We ran DFT-r2SCAN on triclinic PdCo3Fe (P-1) (P-1 site ordering, fraction of unlike pairs = 62%) and found that its mean density of states in a window of roughly ±0.4 eV centred on E_F is 0.795 states/eV per atom, its spin polarization around the Fermi energy is -68.59 % and its largest on-site spin moment is 2.970 μ_B.

When rhombohedral Te3As4 (R-3m) (ε_biax = +1.2% in the (0001) plane) is calculated with r2SCAN+D3(BJ), the length of lattice vector a is 4.034 Å, the cell length c is 38.35 Å, the density is 6.291 g cm⁻³, the avg. NN distance r_NN is 2.786 Å, the minimum first-shell coordination distance d_min of As is 2.622 Å and the longest center-to-vertex distance in the As coordination polyhedron is 2.977 Å.

We ran DFT-r2SCAN on tetragonal SnInMgSb (P4mm) (+1.5% strain along [001], no Poisson relaxation) and found that its avg. NN distance r_NN is 3.180 Å, its minimum first-shell coordination distance d_min of Mg is 3.093 Å and its longest center-to-vertex distance in the Mg coordination polyhedron is 3.363 Å.

When orthorhombic AlGa3Hf4 (Pmm2) is calculated with DFT-PBEsol, the E_form is -0.5 eV/atom.

We ran GLLB-SC on beta-gallium(III) selenide (Cc) (shear strain of +1.8% between the [100] and [010] directions) and found that its reciprocal of the direction-averaged inverse hole effective mass is 0.415 m0.

We ran GW (G0W0 from r2SCAN) on rhombohedral Sc2S2Se (R3m) and found that its theoretical bandgap energy is 2.5 eV.

We ran DFT (LDA) on rhombohedral BiSr3O6 (R-3) (remark: doubtful: the average over energy may be far from the value at the Fermi level itself, and can even change the other way) and found that its mean density of states in a window of roughly ±0.2 eV centred on E_F is 1.140 states/eV per atom.

When monoclinic GaInAl4P4As2 (Cm) (+4.5% [001] uniaxial strain) is calculated with GFN1-xTB (tight binding), the volume per atom is 23 A^3/atom.

We ran SOGGA11 on ilmenite-type MgSnO3 (R-3) and found that its volume per atom is 12 A^3/atom.

We ran DFT-r2SCAN on α-niobium dioxide (shear strain of +1.2% between the [001] and [110] directions) and found that its strain-induced change in total energy is 0.481 meV/atom and its tangential stress is 1.103 GPa.

We ran DFT-r2SCAN on TiP-type HfAs (P63/mmc) (+3% biaxial strain in the (0001) plane) and found that its mean density of states in a window of roughly ±0.2 eV centred on E_F is 0.328 states/eV per atom, its strain-induced change in total energy is 20.10 meV/atom and its average of the two in-plane principal stresses (tension taken as positive) is 5.338 GPa.

When rhombohedral ZrTi5CrN7 (R3m) is calculated with r2SCAN-L, the net magnetization is 0.2 μB per atom.

We ran MACE-MPA-0 (machine-learned potential) on Ta8Ru3Cu (P4/mmm) and found that its single-crystal elastic constant C44 is 90.16 GPa and its polycrystalline Poisson's ratio ν (Hill average) is 0.375.

Experimentally, CBr2Se4 (Pna21) has a volume of 26.82 Å³/atom (diffraction). When CBr2Se4 (Pna21) is calculated with DFT (LDA) (remark: doubtful: it relaxed to a cell whose proportions differ from the given one's by over 8%), the volume per atom is 25 A^3/atom.

When cubic AlPt7 (Fm-3m) (+3% strain along [111], no Poisson relaxation) is calculated with MACE-MPA-0 (machine-learned potential), the strain-induced change in total energy is 14.40 meV/atom and the stress along the uniaxial loading direction (positive for tension) is 9.513 GPa.

When orthorhombic NiCo2Ti3Si3 (Amm2) is calculated with MACE-MPA-0 (machine-learned potential), the lowest optical phonon frequency at Γ (imaginary shown as negative) is 117.9 1/cm.

When rhombohedral Sb3Se4 (R-3m) (-3.6% strain along [11-20], no Poisson relaxation) is calculated with HSE06+D3(BJ), the theoretical bandgap energy is 0.0 eV.

Experimentally, SiO2 (amorphous, fused quartz) has a static permittivity of 3.78 (at 1 kHz). When tetragonal silica (I41/amd) is calculated with DFT-PBEsol, the total (electronic + ionic) dielectric constant is 9.

When Zn2Ge2PAs3 (C2) is calculated with DFT-r2SCAN, the volume per atom is 22 A^3/atom.

We ran BEEF-vdW on cubic GaMn2Ta (Fm-3m) and found that its mean density of states in a window of roughly ±0.2 eV centred on E_F is 0.825 states/eV per atom, its Fermi velocity averaged over the Fermi surface is 2.005 10⁵ m/s, its spin polarization around the Fermi energy is -94.98 % and its largest on-site spin moment is 1.194 μ_B.

We ran DFT-HSE06 on monoclinic Ga2Zn2La3 (C2/m) and found that its theoretical bandgap energy is 0.0 eV.

When hexagonal hafnium disulfide (P63/mmc) is calculated with r2SCAN+D3(BJ), the volume per atom is 22 A^3/atom.

We ran DFT-PBEsol on CaTiPb2O6 (P4mm) (+1.5% biaxial strain in the (001) plane, other dimensions held) and found that its CBM effective mass is 0.35 m0.

In the lab, GaTe (layered, C2/m) at ambient pressure shows a band gap of 1.8 eV (0 K). When NaCl-type gallium telluride (at a pressure of 2 GPa) is calculated with DFT-HSE06, the theoretical bandgap energy is 0.0 eV.

We ran DFT (LDA) on rhombohedral Ga3Se3S (R-3m) and found that its mean density of states in a window of roughly ±0.4 eV centred on E_F is 0.271 states/eV per atom, its isotropic shear modulus μ (Hill approximation) is 20.75 GPa, its VRH-averaged elastic modulus E is 56.77 GPa, its single-crystal elastic constant C11 is 103.8 GPa, its single-crystal elastic constant C12 is 53.53 GPa and its single-crystal elastic constant C13 is 52.13 GPa.

When monoclinic SnPb2ZnTe4 (P2/m) is calculated with MACE-MPA-0 (machine-learned potential), the E_form is -0.3 eV/atom.

When monoclinic MoScMg2O6 (C2/m) is calculated with TM, the mean density of states in a window of roughly ±0.2 eV centred on E_F is 0.120 states/eV per atom, the spin polarization around the Fermi energy is 99.69 % and the largest on-site spin moment is 0.824 μ_B.

When hexagonal NbWCd2N4 (P-6m2) (at a pressure of 7.5 GPa) is calculated with DFT-r2SCAN, the length of lattice vector a is 3.013 Å, the cell length c is 11.54 Å, the density is 10.21 g cm⁻³, the avg. NN distance r_NN is 2.193 Å, the minimum first-shell coordination distance d_min of Nb is 2.144 Å and the longest center-to-vertex distance in the Nb coordination polyhedron is 2.144 Å.

When tetragonal CoRu3WSi5 (P4mm) is calculated with DFT-PBEsol, the volume per atom is 12 A^3/atom.

We ran DFT-PBEsol on Ni2GaS3 (Cm) and found that its E_form is -0.5 eV/atom.

When Cs2Rb2KCuAs2 (R-3m) is calculated with MACE-MPA-0 (machine-learned potential) (remark: without LO-TO splitting), the highest-frequency Γ mode without LO–TO splitting is 243 1/cm.

When orthorhombic RuIr3O8 (Immm) (+3% strain along [100], no Poisson relaxation) is calculated with DFT-r2SCAN, the avg. NN distance r_NN is 1.966 Å, the minimum first-shell coordination distance d_min of Ru is 1.961 Å and the longest center-to-vertex distance in the Ru coordination polyhedron is 2.018 Å.